DFT results

We ran MACE-MPA-0 (machine-learned potential) on a (1 0 0) slab of Zn₂SeTe (Pmn2₁, No. 31) (6.2 Å thick film) and found that its specific surface energy is 0.21 J/m².
We ran SevenNet-l3i5 (machine-learned potential) on PdFe₃ (Fm3̄m, No. 225) and found that its mean atomic volume is 12.8 Å3/atom. Experimentally, PdFe3 (Pm-3m) has a volume of 13.91 Å³/atom (diffraction).
We ran PBEsol on GeSb₂Te₄ (R3̄m, No. 166) and found that its length of lattice vector a is 4.244 Å, its length of lattice vector c is 38.76 Å, its density ρ is 6.811 g cm⁻³, its mean NN distance is 2.980 Å and its shortest interatomic distance is 2.931 Å. Experimentally, it has a = 4.25, c = 41 Å (trigonal) and a density of 6.467 g/cm³ (stable, layered, calculated from lattice parameters).
We ran PBE on In₃Al₂As₅ (Imm2, No. 44) and found that its formation enthalpy is -0.33 eV/atom.
We ran PBEsol+U on the (100) surface of HfTiO4 (I-4m2) (3.9 Å film) and found that its specific surface energy is 0.86 J/m².
When Sr₄TeS₃ (Pm3̄m, No. 221) is calculated with PBEsol, the polycrystalline longitudinal sound velocity is 4.607 km s⁻¹, the polycrystalline transverse sound velocity is 2.711 km s⁻¹ and the Debye temperature Θ_D from the average sound velocity is 290.5 K.
When Nb substituting for Mo in TaMoS4 (P-6m2) (under -1.2% of biaxial strain in the (0001) plane, 1 in 4) is calculated with PBE+D3(BJ), the length of lattice vector a is 3.188 Å, the length of lattice vector c is 12.02 Å, the average distance from the dopant site to its 6 nearest neighbors is 2.437 Å and the relative variation of the volume per atom is -0.228 %.
When a (1 0 0) slab of CoAuSi₂ (Pmn2₁, No. 31) (7.0 Å thick film) is calculated with PET-OMat-S (machine-learned potential), the specific surface energy is 1.16 J/m².
We ran Stillinger-Weber (force field) on a (112̄0) slab of CdHgS₂ (P3m1, No. 156) (8.3 Å thick film) and found that its specific surface energy is 0.79 J/m².
We ran PBE on a neutral Bi-on-Sc antisite (site 1 of 2) in Sc2BiFeO6 (R3) (40-atom cell, from the pure elements) and found that its formation enthalpy is 6.53 eV.
We ran vdW-DF on a neutral I-on-Bi antisite (3-fold site) in beta-BiI (C2/m) (24-atom cell) and found that its calculated largest energy gap near the Fermi level is 0.444 eV and its calculated energy separation between the highest filled and lowest empty states is 0.000 eV. As measured, undoped BiI (C2/m) has a band gap of 0.09 eV (ARPES).
When a (1 1 0) slab of In₂Si₂O₇ (C2/m, No. 12) (10.5 Å thick film) is calculated with PBE, the specific surface energy is 0.77 J/m².
We ran PBEsol on a neutral Ge-site vacancy (V_Ge) in SnGeO₄ (Cmmm, No. 65) (supercell of 24 atoms) and found that its net spin magnetisation per cell is 3.989 μ_B and its maximum spin magnetic moment on a single atom is 0.473 μ_B.
We ran LDA on rhombohedral ScF₃ (R3̄c, No. 167) (remark: doubtful) and found that its ω_max(Γ) of the simulation cell is 667.9 1/cm.
We ran RPBE on substitutional F on the O site (F_O) in rutile RuO₂ (1-in-16 replacement) (remark: doubtful: the average over energy may be far from the value at the Fermi level itself, and can even change the other way) and found that its N(E) within ~0.4 eV of E_F is 0.631 states/eV per atom.
We ran PET-OMAD-S+D3(BJ) (machine-learned potential) on P substituting for S (site 1 of 2) in 3R-WS2 (R3m) (1 in 24) and found that its ΔE_sub is 1.46 eV.